Compound & Symmetry & Functional & Result & lab value \\
\hline
oP10-CrB4 & - & PBEsol & D_calc 4.383 g/cm3; ⟨d_NN⟩ 1.787 Å; lattice parameter a 4.683 Å; lattice constant b 5.449 Å; cell parameter along the c axis 2.828 Å; mean nearest-neighbour (NN) distance of chromium for a coordination number of 12 2.159 Å & density = 4.25 g/cm³ (theoretical density), a = 4.747, b = 5.48, c = 2.868 Å (single crystal, single-crystal X-ray diffraction, on the paper's own axes) \\
SeS2 & C2 & PBE+D3(BJ) & D_calc 3.342 g/cm3; ⟨d_NN⟩ 2.134 Å; lattice parameter a 7.575 Å; lattice constant b 4.028 Å; cell parameter along the c axis 4.660 Å; lattice parameter β (conventional cell) 90.61 deg & - \\
InY3P4 & Pm-3m & r2SCAN & D_calc 4.618 g/cm3; ⟨d_NN⟩ 2.832 Å; lattice parameter a 5.664 Å; mean nearest-neighbour (NN) distance of phosphorus for a coordination number of 6 2.832 Å & - \\
NiMnAs2O6 & R3m & PBEsol & D_calc 5.057 g/cm3; ⟨d_NN⟩ 1.871 Å; lattice parameter a 5.378 Å; cell parameter along the c axis 14.13 Å; mean nearest-neighbour (NN) distance of manganese for a coordination number of 6 1.921 Å; mean nearest-neighbour (NN) distance of nickel for a coordination number of 6 2.011 Å & - \\
Ga3Al5As8 & Cm & r2SCAN & D_calc 4.289 g/cm3; ⟨d_NN⟩ 2.455 Å; lattice parameter a 13.90 Å; lattice constant b 8.024 Å; cell parameter along the c axis 6.949 Å; lattice parameter β (conventional cell) 109.5 deg & - \\
ordered In0.5Al0.125Ga0.375As0.5Sb0.5 & R3m & PBE & D_calc 5.156 g/cm3; ⟨d_NN⟩ 2.588 Å; lattice parameter a 8.775 Å; cell parameter along the c axis 21.47 Å; mean nearest-neighbour (NN) distance of gallium for a coordination number of 4 2.639 Å; mean nearest-neighbour (NN) distance of aluminum for a coordination number of 4 2.639 Å & - \\
PdNiSi & Amm2 & PBEsol & D_calc 8.534 g/cm3; ⟨d_NN⟩ 2.339 Å; lattice parameter a 3.195 Å; lattice constant b 11.20 Å; cell parameter along the c axis 6.303 Å; mean nearest-neighbour (NN) distance of nickel for a coordination number of 4 2.383 Å & - \\
CdAg2 & P6_3/mmc & PBE & D_calc 9.082 g/cm3; ⟨d_NN⟩ 2.874 Å; lattice parameter a 5.647 Å; cell parameter along the c axis 8.692 Å; mean nearest-neighbour (NN) distance of silver for a coordination number of 6 2.784 Å & - \\
Zn3Hg3TeS2Se3 & P31m & PBE & D_calc 6.375 g/cm3; ⟨d_NN⟩ 2.500 Å; lattice parameter a 7.287 Å; cell parameter along the c axis 6.948 Å; mean nearest-neighbour (NN) distance of sulfur for a coordination number of 4 2.523 Å; mean nearest-neighbour (NN) distance of tellurium for a coordination number of 4 2.765 Å & - \\
Cd3F2Br2Cl2 & Fmmm & PBE & D_calc 3.760 g/cm3; ⟨d_NN⟩ 2.401 Å; lattice parameter a 8.576 Å; lattice constant b 10.78 Å; cell parameter along the c axis 11.58 Å; mean nearest-neighbour (NN) distance of bromine for a coordination number of 3 2.814 Å & - \\
ordered ZnTe0.25S0.75 & P-43m & PBE & D_calc 4.513 g/cm3; ⟨d_NN⟩ 2.417 Å; lattice parameter a 5.631 Å; mean nearest-neighbour (NN) distance of tellurium for a coordination number of 4 2.586 Å; mean nearest-neighbour (NN) distance of sulfur for a coordination number of 4 2.393 Å & - \\
Au2Pt3Ag & C2 & r2SCAN & D_calc 18.50 g/cm3; ⟨d_NN⟩ 2.792 Å; lattice parameter a 4.930 Å; lattice constant b 8.567 Å; cell parameter along the c axis 4.861 Å; lattice parameter β (conventional cell) 108.1 deg & - \\